Simulation summary

- AgBiSe2 (space group P4/mmm): r2SCAN+rVV10 (remark: doubtful) mean magnitude of the group velocity on the Fermi surface 3.793 10⁵ m/s
- ordered Ge0.75Si0.25 (space group R3m): HSEsol calculated min. direct gap 1.012 eV
- Al4Ta3C6 (space group R-3m): PET-OMat-S (machine-learned potential) bulk modulus B 213 GPa
- NiCo2O4 (space group Fd-3m): DFT (PBEsol) N(E) within ~0.4 eV of EF 0.628 states/eV per atom, spin polarisation of the electronic states near the Fermi level -53.18 %, largest atomic spin magnetic moment 1.228 μ_B
- AgPSe2 (space group C2/m): DFT (PBE) formation energy per atom -0.03 eV/atom
- Ba2ZrTiO6 (space group Pmm2): GLLB-SC (remark: doubtful: the result may have an error that comes from the set-up or the analysis) electron effective mass m* 1.42 mₑ
- ordered Sn1.5Ge0.5C (space group P63mc), -0.75% (0001) biaxial strain: revTPSS N(E) within ~0.4 eV of EF 0.243 states/eV per atom, E_strained − E_unstrained 1.226 meV/atom, mean in-plane stress (negative in compression) -1.217 GPa
- ordered Hf0.5Zr0.5SiO4 (space group I-4m2), -2.4% strain applied along the [100] axis: DFT-LDA calculated min. direct gap 5.279 eV
- Na2ZnBr4 (space group Pnma), biaxially strained by -2.25% in the (001) plane, cell otherwise fixed: r2SCAN meta-GGA mean nearest-neighbour distance 2.543 Å, minimum first-shell coordination distance d_min of Na 2.873 Å, first-shell Na bond distance (max.) 2.954 Å
- Sc3TiN4 (space group Pm-3m), +1.5% (110) biaxial strain: DFT (PBE) atomic volume 11.2 Å³/atom
- FeIr (space group R-3m), -3% (0001) biaxial strain: DFT (PBEsol) largest atomic spin magnetic moment 2.377 μ_B, E_strained − E_unstrained 53.21 meV/atom, mean in-plane stress (negative in compression) -23.87 GPa
- Mg7Hf (space group Fm-3m): DFT (PBEsol) (remark: doubtful: it includes the strain energy of another functional's geometry) formation energy per atom 0.10 eV/atom
- InGa2AlO6 (space group R3): DFT (PBEsol) (remark: doubtful: it includes the strain energy of another functional's geometry) formation energy per atom -2.12 eV/atom
- δ-TiH2: rev-vdW-DF2 N(E) within ~0.2 eV of EF 0.584 states/eV per atom, mean magnitude of the group velocity on the Fermi surface 1.915 10⁵ m/s
- NbReS3Te (space group P3m1): MACE-MPA-0 (machine-learned potential) (remark: doubtful: it includes the strain energy of another functional's geometry) formation energy per atom -0.44 eV/atom
- ordered Ge0.25Si0.75O2 (space group C2): PET-MAD-S 1.6 (machine-learned potential) atomic volume 14.4 Å³/atom
- ordered Sn0.25Si0.25Ge0.5 (space group P-4m2): vdW-DF-cx formation energy per atom 0.07 eV/atom
- MgLaYO4 (space group I4mm): r2SCAN meta-GGA mass per unit volume 5.885 g cm⁻³, mean nearest-neighbour distance 2.072 Å, unit-cell edge length a 3.828 Å, cell length c 12.17 Å, average distance from the Y site to its first coordination shell 2.226 Å
- TaRuP2 (space group Pmm2): DFT-LDA N(E) within ~0.2 eV of EF 0.470 states/eV per atom, mean magnitude of the group velocity on the Fermi surface 4.203 10⁵ m/s
- Pb2SSe (space group P4/nmm): r2SCAN meta-GGA calculated bandgap 0.64 eV [measured: PbS0.5Se0.5 (alloy, Fm-3m): band gap = 0.33 eV (300 K)]
- PbAl2ZrO6 (space group P4/mmm): SevenNet-0+D3(BJ) (machine-learned potential) (remark: without LO-TO splitting) highest optical phonon frequency at Γ 871 cm^-1
- ZnBe2N2 (space group P-3m1): DFT-LDA (remark: doubtful) electron effective mass m* 0.35 mₑ
- ordered Cd0.5Hg0.5S (space group Cm), +0.5% strain applied along the [100] axis: r2SCAN meta-GGA electron effective mass m* 0.08 mₑ
- rock-salt BaTe (space group Fm-3m): HSEsol calculated min. direct gap 2.555 eV